1. V2LuLaO8 (I-4m2, tetragonal), (001)-plane biaxial strain: -0.5%: PBEsol energy relative to the unstrained cell 0.490 meV/atom, mean in-plane stress, positive in tension -1.156 GPa
2. CoFe2Ge (P4/mmm, tetragonal): PBEsol net moment 1.27 μB/atom; vs observed: CoFe2Ge (F-43m): saturation moment per atom = 1.35 μB (polycrystal, 5 K, SQUID magnetometry at 5 T)
3. C2BiO3 (C2/m): r2SCAN+D3(BJ) calculated band gap 2.50 eV
4. WTi3SSe7 (P3m1): r2SCAN+D3(BJ) density 5.903 g/cm³, mean distance to the nearest neighbour 2.529 Å, lattice constant a 3.409 Å, lattice constant c 25.50 Å, mean distance from the Ti site to its 6 nearest neighbours 2.532 Å
5. Bi2Au3KRb2 (R-3m, rhombohedral), under 2 GPa pressure: HSE06 calculated smallest direct gap 1.618 eV
6. SnCu2Sb (R-3m, rhombohedral): BEEF-vdW energy of formation 0.17 eV/atom
7. MgRbSbCl6 (P312, trigonal): AM05 energy of formation -1.43 eV/atom
8. AlMo (Cmcm, orthorhombic): revTPSS calculated band gap 0.00 eV
9. LiFe5 (P4/mmm, tetragonal): r2SCAN energy of formation 0.15 eV/atom
10. Y3O4Br (P4/mmm, tetragonal): PBEsol calculated band gap 1.54 eV
11. RhLiCs2F6 (P-3m1, trigonal): PBEsol volume 17.0 Å³/atom
12. Ag2CaSe2 (P-3m1, trigonal), lattice fixed to that of SrAg2Se2: PBEsol calculated band gap 0.39 eV
13. Ga3AlAs3Sb (Amm2): PBEsol (remark: doubtful: the gap is so narrow that the bands may be inverted) hole mass (harmonic mean over directions) 0.067 m_e
14. TeAsBr (P63mc): rVV10 energy of formation -0.39 eV/atom
15. zinc-blende BeSe (F-43m, cubic), (111)-plane biaxial strain: -2.4%: HSE06 calculated smallest direct gap 5.348 eV, energy relative to the unstrained cell 12.96 meV/atom, mean in-plane stress, positive in tension -5.209 GPa; vs observed: unstrained BeSe (zincblende, F-43m): smallest direct gap = 5.5 eV (direct gap at zone centre)
16. VMgO3 (Cmcm, orthorhombic), (100)-plane biaxial strain: +0.8%: mTASK largest spin moment on one atom 1.146 μB
17. SbTe2Se3 (Pm, monoclinic): r2SCAN energy of formation -0.03 eV/atom
18. GaNi4Hf (Cmmm, orthorhombic): BEEF-vdW volume 13.4 Å³/atom
19. V2BiInO8 (I-4m2, tetragonal): mBEEF volume 13.3 Å³/atom
20. Zr3TiO8 (P-43m), -0.8% biaxial strain in the (001) plane: AM05 volume 10.7 Å³/atom
21. K2BaMo2O8 (R-3m), -2% uniaxial strain along [1-100]: HSE06+BSE binding energy of the lowest direct exciton 2.597 eV, energy of the lowest bright exciton 3.744 eV, refractive index at 589 nm with excitons 1.848
22. TiCuSiP (P4/nmm), on the lattice of ZrCuSiP: PBEsol+DMFT calculated band gap 0.00 eV
23. Ag2LiSbS4 (I-4, tetragonal), ε_[110] = +0.5%, uniaxial: DD-r2SCANH calculated smallest direct gap 2.303 eV
24. CrCuCoS4 (P222, orthorhombic): HSE06 (remark: doubtful: it includes the strain energy of another functional's geometry) energy of mixing from Cu2CrS4 and Co2CrS4 in the P-42m structure -21.75 meV/atom